DFT results

NiCoSc6 (Pmmm, No. 47), +1.2% uniaxial deformation along [010] by PBEsol => a 3.141 Å, b lattice parameter 6.394 Å, unit cell dimension c 7.771 Å, mass density 4.122 g/cc, average distance from each atom to its closest neighbor 2.793 Å, minimum distance from Sc to its nearest neighbors 2.672 Å
HfTiMo2Si4 (Pmm2), at 4.5 GPa by r2SCAN => a 3.150 Å, b lattice parameter 7.877 Å, unit cell dimension c 4.822 Å, mass density 7.364 g/cc, average distance from each atom to its closest neighbor 2.571 Å, minimum distance from Hf to its nearest neighbors 2.674 Å
chalcopyrite cadmium tin phosphide (I-42d, No. 122), under biaxial strain of -1.5% in the (001) plane by HSE06 => a 5.843 Å, unit cell dimension c 11.78 Å, mass density 4.842 g/cc, average distance from each atom to its closest neighbor 2.523 Å, minimum distance from Cd to its nearest neighbors 2.566 Å, longest Cd–neighbour distance in the first coordination sphere 2.566 Å; vs experiment: unstrained CdSnP2 (I-42d): a = 5.9 Å; unstrained CdSnP2 (chalcopyrite, I-42d): density = 4.853 g/cm³ (X-ray)
C2H5O3Re (P21/c, No. 14), at a pressure of 1.5 GPa by HSE06+D3 => a 6.234 Å, b lattice parameter 4.954 Å, unit cell dimension c 15.18 Å, mass density 3.908 g/cc, average distance from each atom to its closest neighbor 1.314 Å, minimum distance from O to its nearest neighbors 1.703 Å; vs experiment: C2H5O3Re (P21/c): a = 6.421 Å (single crystal, 150 K, single-crystal X-ray diffraction, on the paper's own axes)
Co2KS2 (I4/mmm, No. 139) by r2SCAN => a 3.672 Å, unit cell dimension c 13.69 Å, mass density 3.979 g/cc, average distance from each atom to its closest neighbor 2.517 Å; vs experiment: a = 3.729 Å (powder, Rietveld refinement)
MoZrTi2Se8 (C2/m, No. 12), under biaxial strain of +3% in the (100) plane by r²SCAN+rVV10 => a 11.97 Å, b lattice parameter 7.376 Å, unit cell dimension c 6.386 Å, mass density 5.387 g/cc, average distance from each atom to its closest neighbor 2.588 Å, minimum distance from Se to its nearest neighbors 2.560 Å
PtTiSe2Te2 (P3m1, No. 156), -1.5% uniaxial deformation along [1-100] by r²SCAN+D3(BJ) => a 3.741 Å, unit cell dimension c 12.03 Å, mass density 7.402 g/cc, average distance from each atom to its closest neighbor 2.597 Å, minimum distance from Ti to its nearest neighbors 2.548 Å, longest Ti–neighbour distance in the first coordination sphere 2.804 Å
Ge4Sn4S2Te5Se (P2/m) by r2SCAN => a 7.305 Å, b lattice parameter 4.225 Å, unit cell dimension c 14.09 Å, mass density 5.992 g/cc, average distance from each atom to its closest neighbor 2.929 Å, conventional unit cell angle β 99.83 °
Ta3TeSe5 (Cm, No. 8) by r²SCAN+D3(BJ) => a 14.03 Å, b lattice parameter 3.491 Å, unit cell dimension c 8.962 Å, mass density 8.603 g/cc, average distance from each atom to its closest neighbor 2.566 Å, conventional unit cell angle β 110.4 °
SnInCuS4 (Imma, No. 74) by r2SCAN => a 7.426 Å, b lattice parameter 7.462 Å, unit cell dimension c 10.51 Å, mass density 4.850 g/cc, average distance from each atom to its closest neighbor 2.397 Å; vs experiment: SnInCuS4 (cubic, Fd-3m): density = 4.906 g/cm³ (calculated from X-ray cell)
T′-La438, at a pressure of 6 GPa by r2SCAN => a 3.894 Å, unit cell dimension c 25.81 Å, mass density 7.296 g/cc, average distance from each atom to its closest neighbor 2.122 Å, minimum distance from Ni to its nearest neighbors 1.947 Å, longest Ni–neighbour distance in the first coordination sphere 1.948 Å; vs experiment: La4Ni3O8 (I4/mmm) at ambient pressure: a = 3.971, c = 26.106 Å (diffraction)
ordered Cd0.2Hg0.4Zn0.4Se (R3m, No. 160), R3m ordered phase, 25% dissimilar pairs by r2SCAN => a 4.209 Å, unit cell dimension c 52.08 Å, mass density 6.480 g/cc, average distance from each atom to its closest neighbor 2.540 Å
C5H6N2O5 (P-1, No. 2), under biaxial strain of +2.4% in the (001) plane by r²SCAN+D3(BJ) => a 5.937 Å, b lattice parameter 6.787 Å, unit cell dimension c 9.242 Å, mass density 1.744 g/cc, average distance from each atom to its closest neighbor 1.111 Å, minimum distance from C to its nearest neighbors 1.079 Å; vs experiment: C5H6N2O5 (P-1): a = 5.899, b = 6.929, c = 9.592 Å (single crystal, 298 K, single-crystal X-ray diffraction, on the paper's own axes)
TiWO4 (I41md, No. 109), under biaxial strain of +1.6% in the (001) plane by r2SCAN => a 6.832 Å, unit cell dimension c 5.708 Å, mass density 7.373 g/cc, average distance from each atom to its closest neighbor 1.978 Å, minimum distance from Ti to its nearest neighbors 1.976 Å, longest Ti–neighbour distance in the first coordination sphere 2.097 Å
face-centered cubic argon by HSE06+D3 => a 5.566 Å, mass density 1.539 g/cc, average distance from each atom to its closest neighbor 3.936 Å; vs experiment: a = 5.316 Å (α, fcc, solid below -189.35 C), density = 1.622 g/cm³ (solid, solid at melting point)
Al3Ni8CoTi4 (P4/mmm, No. 123), at a pressure of 8 GPa by r2SCAN => a 2.693 Å, unit cell dimension c 26.15 Å, mass density 7.015 g/cc, average distance from each atom to its closest neighbor 2.465 Å, average of the 13 shortest interatomic distances from the Ni site 2.604 Å
PdCaO3 (P63/mmc, No. 194), at a pressure of 4 GPa by HSE06 => a 5.194 Å, unit cell dimension c 5.223 Å, mass density 5.294 g/cc, average distance from each atom to its closest neighbor 2.096 Å, minimum distance from O to its nearest neighbors 1.971 Å, longest O–neighbour distance in the first coordination sphere 1.971 Å
CrAg3Te4 (P-43m) by r2SCAN => a 6.451 Å, mass density 5.481 g/cc, average distance from each atom to its closest neighbor 2.668 Å
gallium(III) oxide (Ga2O3) (Pnma, No. 62), +1.5% uniaxial deformation along [100] by r²SCAN+D3(BJ) => a 5.647 Å, b lattice parameter 2.907 Å, unit cell dimension c 13.86 Å, mass density 5.471 g/cc, average distance from each atom to its closest neighbor 1.873 Å, minimum distance from Ga to its nearest neighbors 1.849 Å; vs experiment: unstrained Ga2O3 (corundum, R-3c): density = 6.44 g/cm³ (calculated from unit cell)
alpha-ruthenium(III) iodide (R-3, No. 148) by r²SCAN+rVV10 => a 6.845 Å, unit cell dimension c 18.87 Å, mass density 6.268 g/cc, average distance from each atom to its closest neighbor 2.667 Å; vs experiment: a = 6.791, c = 19.026 Å (single crystal, 300 K, single-crystal X-ray diffraction); RuI3 (hexagonal, P63/mcm): density = 6 g/cm³ (298 K)
ordered Mg0.375Cd0.25Zn0.375O (Cm, No. 8) by r2SCAN => a 22.39 Å, b lattice parameter 3.323 Å, unit cell dimension c 5.744 Å, mass density 5.001 g/cc, average distance from each atom to its closest neighbor 1.991 Å, conventional unit cell angle β 104.8 °
Fe4MnV5 (P4/mmm, No. 123), under biaxial strain of -1.5% in the (001) plane by PBEsol => a 2.795 Å, unit cell dimension c 14.46 Å, mass density 7.834 g/cc, average distance from each atom to its closest neighbor 2.444 Å, minimum distance from Fe to its nearest neighbors 2.444 Å, longest Fe–neighbour distance in the first coordination sphere 2.463 Å
TaNb11 (Cmmm, No. 65) by r2SCAN (remark: doubtful: the k-mesh, or the interpolation on it, may be too coarse) => a 4.676 Å, b lattice parameter 14.02 Å, minimum distance from Nb to its nearest neighbors 2.843 Å, longest Nb–neighbour distance in the first coordination sphere 2.874 Å
ordered K0.5Na0.5TaO3 (Amm2, No. 38) by PBEsol => a 7.937 Å, b lattice parameter 5.614 Å, unit cell dimension c 5.614 Å, mass density 6.903 g/cc, average distance from each atom to its closest neighbor 2.140 Å, minimum distance from O to its nearest neighbors 1.968 Å
Zn4Cu3Ag (P4/mmm, No. 123) by r2SCAN => a 3.973 Å, unit cell dimension c 6.713 Å, mass density 8.776 g/cc, average distance from each atom to its closest neighbor 2.569 Å, minimum distance from Ag to its nearest neighbors 2.668 Å, longest Ag–neighbour distance in the first coordination sphere 2.809 Å
pyrochlore bismuth iridate by r2SCAN => a 10.36 Å, mass density 10.92 g/cc, average distance from each atom to its closest neighbor 2.079 Å; vs experiment: a = 10.331 Å (pyrochlore, powder, X-ray diffraction)
Al5InAs3P3 (P3m1, No. 156), at a pressure of 3 GPa by HSE06 => a 3.939 Å, unit cell dimension c 19.36 Å, mass density 3.622 g/cc, average distance from each atom to its closest neighbor 2.385 Å, minimum distance from P to its nearest neighbors 2.344 Å, longest P–neighbour distance in the first coordination sphere 2.388 Å
C7H16F3NO3S (P-1, No. 2), at a pressure of 0.5 GPa by HSE06+D3 => a 7.584 Å, b lattice parameter 8.456 Å, unit cell dimension c 8.688 Å, mass density 1.500 g/cc, average distance from each atom to its closest neighbor 1.160 Å, minimum distance from S to its nearest neighbors 1.427 Å; vs experiment: C7H16F3NO3S (P-1): a = 7.907, b = 8.817, c = 8.921 Å (single crystal, 173 K, single-crystal X-ray diffraction, on the paper's own axes)
AlRbSe2O8 (P-3m1, No. 164), at a pressure of 8 GPa by r2SCAN => a 5.174 Å, unit cell dimension c 6.925 Å, mass density 4.120 g/cc, average distance from each atom to its closest neighbor 1.735 Å
ordered W0.5Mo0.5S0.5Se1.5 (Pm, No. 6), -0.8% uniaxial deformation along [010] by r²SCAN+D3(BJ) => a 5.667 Å, b lattice parameter 3.241 Å, unit cell dimension c 12.92 Å, mass density 7.680 g/cc, average distance from each atom to its closest neighbor 2.463 Å, minimum distance from Mo to its nearest neighbors 2.406 Å
BaSrRh2O6 (P3m1), +2.4% biaxial strain in the (0001) plane by r2SCAN => a 5.807 Å, unit cell dimension c 5.014 Å, mass density 5.973 g/cc, average distance from each atom to its closest neighbor 2.135 Å, minimum distance from Rh to its nearest neighbors 1.999 Å, longest Rh–neighbour distance in the first coordination sphere 2.026 Å
KBrCl6 (C2/m, No. 12) by r2SCAN => a 7.882 Å, b lattice parameter 12.06 Å, unit cell dimension c 5.558 Å, mass density 2.182 g/cc, average distance from each atom to its closest neighbor 2.302 Å, conventional unit cell angle β 107.1 °